Task: estimate the PW91 result for LaLuAl2O6 in I-42m (at 3 GPa).
Answer: computed minimum direct band gap 3.846 eV

Q: What does PBE0 give for GaAlN2 in P-6m2?
A: The computed minimum direct band gap is 3.936 eV.

Q: What does r2SCAN meta-GGA give for Sr2AlBiO6 in Fm-3m (at 6 GPa) (remark: doubtful)?
A: The computed minimum direct band gap is 1.168 eV.

Task: estimate the LAK result for beta-tin selenide in #63 (+1.5% biaxial strain in the (010) plane).
Answer: computed minimum direct band gap 0.877 eV
As measured, unstrained SnSe (orthorhombic (GeS-type, Pnma)) has a smallest direct gap of 1.07 eV (single crystal, 20 K, photoreflectance).

Task: estimate the HSE06 hybrid DFT result for double perovskite Ba2ScNbO6 (-1.6% biaxial strain in the (001) plane).
Answer: computed minimum direct band gap 4.227 eV

Q: What does GW (G₀W₀@LDA) give for tetragonal ordered KBr0.5Cl0.5 in #123?
A: The computed minimum direct band gap is 6.866 eV.

Q: What does HSE06 hybrid DFT give for hexagonal GeTiO4 in #173?
A: The computed minimum direct band gap is 6.124 eV.

Task: estimate the WC result for rhombohedral BaHfO2F2 in #160 (at 1.5 GPa).
Answer: computed minimum direct band gap 4.679 eV

Q: What does GGA-PBE give for trigonal ordered WS0.5Se1.5 in #156 (-2.4% biaxial strain in the (0001) plane)?
A: The computed minimum direct band gap is 1.591 eV.

Q: What does GGA-PBEsol give for rhombohedral SnSi6C7 in #160 (-2.25% uniaxial strain along [0001], other dimensions held)?
A: The computed minimum direct band gap is 2.053 eV.

Q: What does HSE06@PBE give for trigonal MoSSe in #156?
A: The computed minimum direct band gap is 1.643 eV.

Task: estimate the GGA-PBE result for triclinic BiSbAs2O10 in #2 (+2% biaxial strain in the (100) plane, other dimensions held).
Answer: computed minimum direct band gap 0.876 eV

Q: What does r²SCAN0 give for CuAu-ordered Ga0.5In0.5Sb?
A: The computed minimum direct band gap is 0.847 eV.
Experiment gives Ga0.5In0.5Sb (alloy, F-43m) a band gap of 0.34 eV.

Task: estimate the DFT-LDA result for ZnBi2SnO6 in R3 (+1.5% uniaxial strain along [11-20], other dimensions held).
Answer: computed minimum direct band gap 3.173 eV

Q: What does mBJ give for anhydrite III (calcium sulfate) in #180?
A: The computed minimum direct band gap is 8.789 eV.

Q: What does HSE06@PBE give for cubic zinc sulfate (ZnSO4) in #216 (at 4.5 GPa)?
A: The computed minimum direct band gap is 6.702 eV.

Task: estimate the GFN1-xTB (tight binding) result for trigonal ordered MoS1.5Se0.5 in #156 (-2% uniaxial strain along [0001]) (remark: doubtful: it relaxed to a cell whose proportions differ from the given one's by over 8%).
Answer: computed minimum direct band gap 0.925 eV

Q: What does PBE0@PBE give for SnSiO4 in Cmmm (+3% shear strain between [010] and [100])?
A: The computed minimum direct band gap is 4.762 eV.

Task: estimate the WC result for triclinic Sr2CrN3 in #2 (at 12 GPa).
Answer: computed minimum direct band gap 0.628 eV

Task: estimate the GW (G₀W₀@PBE) result for trigonal GaAl2P3 in #156.
Answer: computed minimum direct band gap 2.934 eV

Q: What does GGA-PBEsol give for red lead (Pb3O4) (+1% uniaxial strain along [100])?
A: The computed minimum direct band gap is 1.262 eV.

Q: What does SCAN give for Ga3AlSb4 in R3m?
A: The computed minimum direct band gap is 0.239 eV.

Q: What does r²SCAN+D3(BJ) give for tetragonal SnWO5 in #107?
A: The computed minimum direct band gap is 2.971 eV.

Q: What does HSE06 hybrid DFT give for a two-dimensional crystal of ordered Hf0.5Zr0.5SnSe4 (+2.4% uniaxial strain along a shortest lattice vector, other dimensions held)?
A: The computed minimum direct band gap is 0.334 eV.

Task: estimate the HSE06 hybrid DFT result for tetragonal Lu2ScAlO6 in #123.
Answer: computed minimum direct band gap 4.315 eV

Q: What does rSCAN give for trigonal InGaAlP3 in #156?
A: The computed minimum direct band gap is 1.511 eV.

Q: What does GGA-PBEsol give for beta-magnesium arsenide?
A: The computed minimum direct band gap is 0.909 eV.
As measured, Mg3As2 (cubic, Ia-3) has a band gap of 2.6 eV.

Q: What does HSE06 hybrid DFT give for trigonal Mg3S2Te in #156?
A: The computed minimum direct band gap is 2.115 eV.

Q: What does HSE06@PBE give for orthorhombic Mg3GeO4 in #65?
A: The computed minimum direct band gap is 3.361 eV.

Q: What does SCAN give for orthorhombic InAl2Sb3 in #44?
A: The computed minimum direct band gap is 0.980 eV.

Task: estimate the HSEsol result for a two-dimensional crystal of molybdenum ditelluride (MoTe2).
Answer: computed minimum direct band gap 1.746 eV

Q: What does HSE06 hybrid DFT give for hexagonal ordered Ge1.5Si1.5N4 in #174 (+3% uniaxial strain along [1-100])?
A: The computed minimum direct band gap is 4.443 eV.